DFT results

Ni2CN (No. 123) by DFT-PBE -> V/N 8.5 Å^3/atom
Nb2AsP (Imm2), -0.5% uniaxial strain along [100] by DFT-PBE -> V/N 16.8 Å^3/atom
Cs5RbBr6 (No. 10) by PET-MAD-S 1.6 (machine-learned potential) -> V/N 39.6 Å^3/atom
PbCdSeTe (No. 160), external pressure of 4.5 GPa by DFT-r2SCAN -> V/N 26.7 Å^3/atom
Sr2HfRuO6 (C2/m) by MACE-MPA-0 (machine-learned potential) -> V/N 13.3 Å^3/atom
VMoN2 (No. 164) by DFT-PBEsol -> V/N 9.1 Å^3/atom
Ba2ZrNbO6 (No. 123) by SevenNet-l3i5 (machine-learned potential) -> V/N 14.9 Å^3/atom
Cu6S5Se (No. 156) by MACE-MPA-0 (machine-learned potential) -> V/N 18.5 Å^3/atom
SrSnZr2O6 (No. 123) by DFT-PBE -> V/N 14.5 Å^3/atom
InAlO3 (R3c), +4.5% biaxial strain in the (11-20) plane by DFT-PBEsol -> V/N 10.9 Å^3/atom
InAl3O6 (R-3), R-3 order with 12% unlike pairs by MACE-MPA-0 (machine-learned potential) -> V/N 9.8 Å^3/atom
2H-SiC (P63mc), -1.2% biaxial strain in the (10-10) plane by DFT-PBEsol -> V/N 10.2 Å^3/atom [expt.: unstrained SiC (P63mc): volume = 10.34 Å³/atom (diffraction)]
GeBiSbSe4 (I-4m2) by DFT-PBEsol -> V/N 26.0 Å^3/atom
Ca3ZnO4 (No. 25) by vdW-DF-cx -> V/N 15.1 Å^3/atom
SnMgSiGeN4 (No. 8), biaxial ε∥ = -1%, (001) plane by DFT-r2SCAN -> V/N 12.5 Å^3/atom
WZ AlAs, biaxial ε∥ = -1%, (10-10) plane by DFT-PBE -> V/N 23.2 Å^3/atom [expt.: unstrained AlAs (F-43m): volume = 22.67 Å³/atom (diffraction)]
cubic Laves phase TiCo2 by DFT-PBE -> V/N 12.3 Å^3/atom [expt.: volume = 12.55 Å³/atom (diffraction)]
Li2SnWO6 (No. 83), external pressure of 2.5 GPa by PET-OMAD-S (machine-learned potential) -> V/N 11.1 Å^3/atom
wurtzite InN (P63mc), +1.5% uniaxial strain along [0001] by GFN1-xTB (tight binding) -> V/N 17.5 Å^3/atom [expt.: unstrained InN (P63mc): volume = 15.39 Å³/atom (diffraction)]
GaBP2 (No. 160) by PET-OMat-S+D3(BJ) (machine-learned potential) -> V/N 15.6 Å^3/atom
In5Cl9 (No. 167) by DFT-PBEsol -> V/N 26.9 Å^3/atom [expt.: volume = 28.01 Å³/atom (diffraction)]
CaCoNiBi2 (I-4m2) by MACE-MPA-0 (machine-learned potential) (remark: doubtful: it relaxed to a cell whose proportions differ from the given one's by over 8%) -> V/N 22.3 Å^3/atom
PtSi (No. 225) by DFT (LDA) -> V/N 15.4 Å^3/atom [expt.: PtSi (Pnma): volume = 14.95 Å³/atom (diffraction)]
Sb2RuFeO6 (C2/m), at 5 GPa by DFT-PBE -> V/N 12.3 Å^3/atom
ordered Sn0.25Si0.75 (No. 166) by GFN1-xTB (tight binding) -> V/N 24.0 Å^3/atom
CuSn3O4 (No. 99) by DFT (LDA) -> V/N 15.4 Å^3/atom
LiNO3 (No. 167) by MACE-MPA-0 (machine-learned potential) -> V/N 10.3 Å^3/atom
LaSc2Ga3N6 (No. 156) by PET-MAD-S 1.6 (machine-learned potential) -> V/N 11.3 Å^3/atom
SrCaPt3O8 (R3m) by DFT (LDA) -> V/N 13.3 Å^3/atom
RuCoNi2Si8 (No. 10), external pressure of 7.5 GPa by DFT-PBE -> V/N 13.1 Å^3/atom
YInGa2Al2N6 (No. 8) by DFT (LDA) -> V/N 12.5 Å^3/atom
rock-salt TiC (Fm-3m) by LAK -> V/N 10.4 Å^3/atom [expt.: volume = 10.13 Å³/atom (diffraction)]